formula  symmetry  case  method  remark  result  experiment
trigonal BaSi2  -  at 1 GPa  r2SCAN meta-GGA  without LO-TO splitting  highest phonon wavenumber at q = 0 (without LO–TO splitting) 415 1/cm  BaSi2 (orthorhombic, Pnma): highest zone-centre phonon 486 cm⁻¹ (film, Raman microscopy)
monoclinic Y4PNS2  P2/m  -  DFT (PBEsol)  -  room-temperature resistivity 25.1 micro-ohm cm  -